DFT results

the learned potential PET-OMATPES, at its own relaxed structure and not DFT's gives CuNiRu2O6 in P21 a mean atomic volume of the MLFF-optimized structure of 10.05 Å^3/atom, a ML-potential energy of formation for structures optimised with the same potential of -1.033 eV atom⁻¹ and an energy relative to competing phases from a machine-learning potential at its own optimized geometries of 43 meV atom⁻¹.
Experiment gives Ge3N4 (phase not stated) a formation enthalpy of -63 kJ/mol, or -0.0933 eV/atom. the learned potential PET-MAD, at its own relaxed structure and not DFT's predicts that Ge3N4 in Pbcn has a mean atomic volume of the MLFF-optimized structure of 13.12 Å^3/atom, a ML-potential energy of formation for structures optimised with the same potential of -0.073 eV atom⁻¹ and an energy relative to competing phases from a machine-learning potential at its own optimized geometries of 84 meV atom⁻¹.
the learned potential PET-MAD, at its own relaxed structure and not DFT's gives ScNb2Pd in R-3m a mean atomic volume of the MLFF-optimized structure of 18.68 Å^3/atom, a ML-potential energy of formation for structures optimised with the same potential of -0.172 eV atom⁻¹ and an energy relative to competing phases from a machine-learning potential at its own optimized geometries of 293 meV atom⁻¹.
the learned potential PET-OMATPES, at its own relaxed structure and not DFT's gives V11Pt4Al4 in R-3m a mean atomic volume of the MLFF-optimized structure of 14.12 Å^3/atom, a ML-potential energy of formation for structures optimised with the same potential of -0.501 eV atom⁻¹ and an energy relative to competing phases from a machine-learning potential at its own optimized geometries of 70 meV atom⁻¹.
the learned potential PET-MAD, at its own relaxed structure and not DFT's gives CaAg4O3 in I2_13, cubic a mean atomic volume of the MLFF-optimized structure of 17.81 Å^3/atom, a ML-potential energy of formation for structures optimised with the same potential of -0.799 eV atom⁻¹ and an energy relative to competing phases from a machine-learning potential at its own optimized geometries of 127 meV atom⁻¹.
the learned potential PET-MAD, at its own relaxed structure and not DFT's predicts that ordered BaSn0.5Ge0.5O3 in P-1, triclinic has a mean atomic volume of the MLFF-optimized structure of 16.36 Å^3/atom, a ML-potential energy of formation for structures optimised with the same potential of -2.457 eV atom⁻¹ and an energy relative to competing phases from a machine-learning potential at its own optimized geometries of 40 meV atom⁻¹.
In experiments on Bi3Ba2 (Immm), the volume is 38.43 Å³/atom (293 K, diffraction). the learned potential PET-MAD, at its own relaxed structure and not DFT's predicts that Bi3Ba2 in Immm, orthorhombic has a mean atomic volume of the MLFF-optimized structure of 39.22 Å^3/atom, a ML-potential energy of formation for structures optimised with the same potential of -0.961 eV atom⁻¹ and an energy relative to competing phases from a machine-learning potential at its own optimized geometries of -23 meV atom⁻¹.
the learned potential PET-MAD, at its own relaxed structure and not DFT's predicts that ScTi6N8 in Pmmm has a mean atomic volume of the MLFF-optimized structure of 10.25 Å^3/atom, a ML-potential energy of formation for structures optimised with the same potential of -1.846 eV atom⁻¹ and an energy relative to competing phases from a machine-learning potential at its own optimized geometries of 45 meV atom⁻¹.
the learned potential PET-OMATPES, at its own relaxed structure and not DFT's predicts that Ni3Ti2ZrAs in Cmcm, orthorhombic has a mean atomic volume of the MLFF-optimized structure of 14.67 Å^3/atom, a ML-potential energy of formation for structures optimised with the same potential of -0.487 eV atom⁻¹ and an energy relative to competing phases from a machine-learning potential at its own optimized geometries of 253 meV atom⁻¹.
the learned potential PET-MAD, at its own relaxed structure and not DFT's gives Al2Ba2Te5 in Pbca, orthorhombic a mean atomic volume of the MLFF-optimized structure of 36.05 Å^3/atom, a ML-potential energy of formation for structures optimised with the same potential of -1.330 eV atom⁻¹ and an energy relative to competing phases from a machine-learning potential at its own optimized geometries of 12 meV atom⁻¹.
the learned potential PET-MAD, at its own relaxed structure and not DFT's predicts that SrPtTe4 in P4/mcc has a mean atomic volume of the MLFF-optimized structure of 34.90 Å^3/atom, a ML-potential energy of formation for structures optimised with the same potential of -0.750 eV atom⁻¹ and an energy relative to competing phases from a machine-learning potential at its own optimized geometries of 170 meV atom⁻¹.
the learned potential PET-OMATPES, at its own relaxed structure and not DFT's gives Cr2Si in P4_2/mmc, tetragonal a mean atomic volume of the MLFF-optimized structure of 11.37 Å^3/atom, a ML-potential energy of formation for structures optimised with the same potential of -0.259 eV atom⁻¹ and an energy relative to competing phases from a machine-learning potential at its own optimized geometries of 74 meV atom⁻¹.
In experiments on Ag2O3 (Fdd2), the volume is 12.36 Å³/atom (diffraction) and the formation enthalpy is 33.9 kJ/mol (298 K). the learned potential PET-MAD, at its own relaxed structure and not DFT's predicts that Ag2O3 in P21/m has a mean atomic volume of the MLFF-optimized structure of 12.57 Å^3/atom, a ML-potential energy of formation for structures optimised with the same potential of 0.027 eV atom⁻¹ and an energy relative to competing phases from a machine-learning potential at its own optimized geometries of 154 meV atom⁻¹.
the learned potential PET-MAD, at its own relaxed structure and not DFT's predicts that LuPd2 in P3112 has a mean atomic volume of the MLFF-optimized structure of 17.93 Å^3/atom, a ML-potential energy of formation for structures optimised with the same potential of -0.883 eV atom⁻¹ and an energy relative to competing phases from a machine-learning potential at its own optimized geometries of 90 meV atom⁻¹.
the learned potential PET-OMATPES, at its own relaxed structure and not DFT's predicts that InV3 in Pm-3n, cubic has a mean atomic volume of the MLFF-optimized structure of 15.13 Å^3/atom, a ML-potential energy of formation for structures optimised with the same potential of 0.074 eV atom⁻¹ and an energy relative to competing phases from a machine-learning potential at its own optimized geometries of 74 meV atom⁻¹.
In the lab, La2O3 (A-type hexagonal, P-3m1) shows a formation enthalpy of -1793.7 kJ/mol. In the lab, La2O3 (Ia-3) shows a volume of 18.62 Å³/atom (diffraction). the learned potential PET-MAD, at its own relaxed structure and not DFT's predicts that La2O3 in I-42d has a mean atomic volume of the MLFF-optimized structure of 18.38 Å^3/atom, a ML-potential energy of formation for structures optimised with the same potential of -3.614 eV atom⁻¹ and an energy relative to competing phases from a machine-learning potential at its own optimized geometries of 75 meV atom⁻¹.
the learned potential PET-MAD, at its own relaxed structure and not DFT's gives Sc3Se7 in P1 a mean atomic volume of the MLFF-optimized structure of 25.40 Å^3/atom, a ML-potential energy of formation for structures optimised with the same potential of -1.331 eV atom⁻¹ and an energy relative to competing phases from a machine-learning potential at its own optimized geometries of 153 meV atom⁻¹.
the learned potential PET-MAD, at its own relaxed structure and not DFT's predicts that LaAsS3 in P2_1/m, monoclinic has a mean atomic volume of the MLFF-optimized structure of 23.02 Å^3/atom, a ML-potential energy of formation for structures optimised with the same potential of -1.367 eV atom⁻¹ and an energy relative to competing phases from a machine-learning potential at its own optimized geometries of -1 meV atom⁻¹.
the learned potential PET-MAD, at its own relaxed structure and not DFT's predicts that ScIrB2 in Pmmn has a mean atomic volume of the MLFF-optimized structure of 12.11 Å^3/atom, a ML-potential energy of formation for structures optimised with the same potential of -0.608 eV atom⁻¹ and an energy relative to competing phases from a machine-learning potential at its own optimized geometries of 261 meV atom⁻¹.
the learned potential PET-OMATPES, at its own relaxed structure and not DFT's gives RhVS3 in P63/m a mean atomic volume of the MLFF-optimized structure of 17.36 Å^3/atom, a ML-potential energy of formation for structures optimised with the same potential of -0.797 eV atom⁻¹ and an energy relative to competing phases from a machine-learning potential at its own optimized geometries of 103 meV atom⁻¹.
the learned potential PET-MAD, at its own relaxed structure and not DFT's predicts that Mo3In2O8 in P3m1, trigonal has a mean atomic volume of the MLFF-optimized structure of 16.08 Å^3/atom, a ML-potential energy of formation for structures optimised with the same potential of -1.878 eV atom⁻¹ and an energy relative to competing phases from a machine-learning potential at its own optimized geometries of 59 meV atom⁻¹.
When ZnSb (Pbca) is measured, the volume is 24.41 Å³/atom (diffraction) and the formation enthalpy is -3.6 kcal/mol, or -0.0781 eV/atom (298 K). the learned potential PET-MAD, at its own relaxed structure and not DFT's gives ZnSb in Pnnm, orthorhombic a mean atomic volume of the MLFF-optimized structure of 25.58 Å^3/atom, a ML-potential energy of formation for structures optimised with the same potential of -0.085 eV atom⁻¹ and an energy relative to competing phases from a machine-learning potential at its own optimized geometries of -9 meV atom⁻¹.
the learned potential PET-OMATPES, at its own relaxed structure and not DFT's gives zinc-blende CoC a mean atomic volume of the MLFF-optimized structure of 9.55 Å^3/atom, a ML-potential energy of formation for structures optimised with the same potential of 0.652 eV atom⁻¹ and an energy relative to competing phases from a machine-learning potential at its own optimized geometries of 652 meV atom⁻¹.